How well do first-principles methods describe troilite (FeS) (P-62c)?

Bulk modulus. Measurements give 82 GPa (troilite, single crystal, 298 K, DAC XRD compression). Calculations give 84.9 GPa with r2SCAN and 90 GPa with r2SCAN+rVV10.

Density. Measurements give 4.84 g/cm³ (troilite), 4.839 g/cm³ (troilite, X-ray density) and 4.7 g/cm³ (troilite, specific gravity of mineral). Calculations give 4.92 g/cm³ with r2SCAN+rVV10 and 4.84 g/cm³ with r2SCAN.

Volume. In the lab it is 15.09 Å³/atom (diffraction). Calculations give 15.07 Å³/atom with r2SCAN and 14.84 Å³/atom with r2SCAN+rVV10.

Formation energy. Experiment gives -100 kJ/mol, or -0.5182 eV/atom (formation enthalpy, α, 298 K) and -23.9 kcal/mol, or -0.518 eV/atom (formation enthalpy, troilite, α). Calculations give -0.527 eV/atom with r2SCAN+rVV10 and -0.511 eV/atom with r2SCAN.

Néel temperature. Experiment gives 595 K (troilite), 340 °C, or 613 K (troilite), 600 K (troilite) and 578 K (troilite). Calculations give 976 K with r2SCAN.

Band gap. Measurements give 0.1 eV (p-type) and 0.04 eV (hexagonal troilite). Calculations give 0.86 eV with r2SCAN+rVV10, 0.88 eV with r2SCAN and 2.32 eV with HSE06.